Compound & Space group & Case & Method & Remark & Result & observed \\
\hline
alpha-sodium vanadium trioxide (0 0 1) & C2/c & slab thickness = 11.2 Å & PBE & - & valence band maximum below the vacuum level 6.94 eV & - \\
ordered In0.5Ga0.5As (11-20) & P3m1 & slab thickness = 8.3 Å & r2SCAN & - & valence band maximum below the vacuum level 5.36 eV & - \\
Cs2ZrPAs (1 0 0) & Immm & slab thickness = 10.3 Å & PBE & - & E_surf 0.20 J m⁻² & - \\
HfTiAs2Br2 & Pm & sheet, 1 layer & PBE+D3(BJ) & - & computed band gap Eg 1.18 eV & - \\
Al4PAs2Sb & R3m & - & PBEsol & - & conduction-band effective mass 0.33 m₀ & - \\
ordered InTe0.5Se0.5 & P63mc & two-dimensional crystal, 1L nanosheet & PBEsol+D3 & - & cleavage energy 0.38 J m⁻² & - \\
HfZrN2 & P-6m2 & (11-20) surface, 7.9 Å film & PBEsol & - & E_surf 2.85 J m⁻² & - \\
ordered K0.5Na0.5Li3PbO4 & P1 & - & PBE0 & doubtful & computed widest gap in the density of states around EF 3.591 eV & - \\
ordered In0.25Ga0.25Al0.5 & Pm & - & LDA & doubtful: it includes the strain energy of another functional's geometry & E_form 0.12 eV per atom & - \\
KCNS (0 1 0) & Pbcm & slab thickness = 6.6 Å & PBEsol & - & E_surf 0.16 J m⁻² & - \\
Pt2Mo-type VNi2 & Immm & - & PBEsol & - & length of lattice vector a 2.498 Å; lattice parameter b 3.517 Å; c-axis length 7.508 Å; calculated density 8.476 g/cm³; mean NN distance 2.488 Å; closest atom–atom distance 2.485 Å & a = 2.559, b = 3.549, c = 7.641 Å (diffraction, on the paper's own axes) \\
tausonite (strontium titanium oxide) & - & neutral V_O defect, cell size N_atoms = 40 & r2SCAN & - & mean radial shift ⟨Δr⟩ of the defect's first neighbours (negative if inward) 0.078 Å; greatest distance moved by any host atom 0.105 Å & - \\
SrGeMoO6 & P312 & - & PBE & without LO-TO splitting & highest-frequency Γ mode without LO–TO splitting 732 1/cm & - \\
In2GaSb3 (1 0 0) & I-4m2 & slab thickness = 9.2 Å & r2SCAN & - & valence band maximum below the vacuum level 4.76 eV & - \\
BaEuTi2O6 & I-42m & - & PBEsol+U & doubtful: it includes the strain energy of another functional's geometry & enthalpy of mixing ΔH_mix from the I4/mcm end members EuTiO3 and BaTiO3 10.62 meV/atom & - \\
B3 aluminium arsenide & - & neutral V_As defect, supercell of 32 atoms, under arsenic-rich conditions & SevenNet-0+D3(BJ) (machine-learned potential) & - & E_form 3.25 eV & - \\
Ti2Sn (11-20) & P63/mmc & slab thickness = 4.7 Å & PET-OMAD-S (machine-learned potential) & - & E_surf 1.40 J m⁻² & - \\
WIrO4 (1 0 0) & Cmmm & slab thickness = 13.1 Å & CHGNet 0.3.0 (machine-learned potential) & - & E_surf 0.86 J m⁻² & - \\
Mg3Sn & P63/mmc & - & revPBE+D3(BJ) & - & E_form -0.17 eV per atom & - \\
MgEu (1 1 0) & Pm-3m & slab thickness = 11.3 Å & PBE & - & E_surf 0.62 J m⁻² & - \\
anhydrous lithium hydroxide & - & neutral V_Li defect in a sheet, cell size N_atoms = 24 & r2SCAN & - & height difference Δz between the highest and lowest atoms 3.652 Å; mean radial shift ⟨Δr⟩ of the defect's first neighbours (negative if inward) 0.178 Å; greatest distance moved by any host atom 0.181 Å & - \\
CrMoCN & P-6m2 & neutral N_i defect, cell size N_atoms = 32 & PBEsol & - & electronic density of states near the Fermi level (within about 0.4 eV) 0.448 states/eV per atom & - \\
beta-cobalt metal & - & - & PBE & - & magnetization M 1.61 Bohr magnetons per atom & saturation moment per atom 1.7 μB (fcc, approximate value) \\
Janus SnSSe & P3m1 & two-dimensional crystal, thickness of 3 layers & PBE+D3(BJ) & doubtful & electron affinity 5.01 eV & - \\